formula  symmetry  case  method  remark  result  experiment
HfO2  Pca21  -  GGA-PBEsol  doubtful: it includes the strain energy of another functional's geometry  energy of formation -3.66 eV per atom  HfO2 (monoclinic, P21/c): formation enthalpy = -1113 kJ/mol (298 K)
sulvanite-type copper niobium sulfide  P-43m, #215  -  r2SCAN+D3(BJ)-ATM  -  static permittivity 6.6  -
VW2NbS8  Pmm2, #25  As_S (next to 2 Nb and 1 W), 12.5% As  GGA-PBE  -  net spin moment of the cell 0.000 μB  -
Ba2TiNbO6  Cmmm, #65  N_O (next to 2 Ti), 1 in 18  r²SCAN  -  substitution energy 3.38 eV  -
Cs2PbSnBr6  P4/mmm, #123  -  GGA-PBE  -  lattice constant a 5.949 Å; lattice constant c 11.88 Å; density 4.230 g/cm³; mean distance to the nearest neighbour 3.201 Å; mean distance from Pb to its 6 nearest neighbours 2.986 Å  -
CuPt-ordered InAs0.5Sb0.5 (11-20)  -  4.5 Å film  SevenNet-l3i5 (machine-learned potential)  -  surface energy 0.29 J/m²  -
low cristobalite (silicon dioxide)  -  V_Si (q = 0), 24-atom cell  revPBE  -  net spin moment of the cell 4 μB; largest spin moment on one atom 0.916 μB  -
monoclinic ZrO2  P21/c  (010) surface, 5.2 Å film  MACE-MPA-0 (machine-learned potential)  -  surface energy 2.11 J/m²  ZrO2 (monoclinic, P21/c): mean surface energy = 1.9 J/m² (surface enthalpy, derived from calorimetric data)
Sr3Ca2O5  C2/m  -  GGA-PBE  doubtful  mean electron mass 0.50 electron masses  -
GaSb (gallium(III) antimonide)  I-4m2, #119  -  GGA-PBE  -  energy of formation 0.03 eV per atom  GaSb (F-43m): formation enthalpy = -41.9 kJ/mol
AuAg6  R-3, #148  -  GGA-PBEsol  without LO-TO splitting  top optical phonon 163 cm⁻¹  -
ordered AlP0.25Sb0.75  Cm, #8  -  PET-MAD-S 1.6 (machine-learned potential)  -  volume 27.0 Å³ per atom  -
PbCdSSe  P3m1  (11-20) surface, 8.1 Å film  GGA-PBE  -  surface energy 0.22 J/m²  -
LiGaS2  P3m1  (11-20) surface, 7.6 Å film  PBE0@PBE  -  calculated band gap 3.86 eV  LiGaS2 (Pna21): optical gap = 4.02 eV (at 80 K, from a Tauc plot of absorption, on a single crystal)
ScGe2SbSe5  P3m1  -  HSEsol  -  calculated smallest direct gap 0.897 eV  -
3R-molybdenum(IV) sulfide  R3m, #160  -  PBE+D3(BJ)  -  lattice constant a 3.153 Å; lattice constant c 17.99 Å; density 5.147 g/cm³; mean distance to the nearest neighbour 2.400 Å; mean spacing of the layers 5.997 Å  a = 3.17, c = 18.38 Å (3-layer polytype), density = 5.0098 g/cm³ (3R, single crystal)
W2MoSi6  Fmmm  (100) surface, 9.1 Å film  GGA-PBE  -  surface energy 2.23 J/m²  -
Al5P2As2Sb  Imm2, #44  Ge_P (site 1 of 2), 1 in 6  HSE  -  calculated widest gap near the Fermi level 1.187 eV; largest spin moment on one atom 0.138 μB  -
Ta3AlC2  P63/mmc  -  LAK  -  density of states within about 0.4 eV of the Fermi level 0.158 states/eV per atom  -
Ga4TaNb3O16  I-42m  -  GGA-PBEsol  -  hole mass (harmonic mean over directions) 1.238 m_e; shear modulus (Hill average) 49.53 GPa; Young's modulus (Hill average) 136.2 GPa; highest zone-centre vibration of the computed cell 914.3 cm⁻¹; energy of mixing from GaNbO4 and GaTaO4 in the I-4m2 structure 0.192 meV/atom  -
3R-WS2  R3m  sheet, 1 layer  LDA  -  cleavage energy 0.19 J/m²  -
ReSTe  P6_3mc, #186  -  PBE+D3(BJ)  -  density of states within about 0.2 eV of the Fermi level 0.765 states/eV per atom; shear modulus (Hill average) 33.79 GPa; Young's modulus (Hill average) 84.96 GPa; elastic constant C11 143.4 GPa; elastic constant C12 27.53 GPa; elastic constant C13 34.84 GPa  -
BaPbZr2O6  Amm2, #38  V_O (q = 0) (site 3 of 4), 30-atom cell, from the pure elements  MACE-MPA-0 (machine-learned potential)  -  defect formation energy 5.12 eV  -
KF  Fm-3m  (110) surface, 15.0 Å film  GGA-PBEsol  -  ionization potential 5.64 eV  KF (Fm-3m): ionisation energy = 10.44 eV (photoelectric threshold)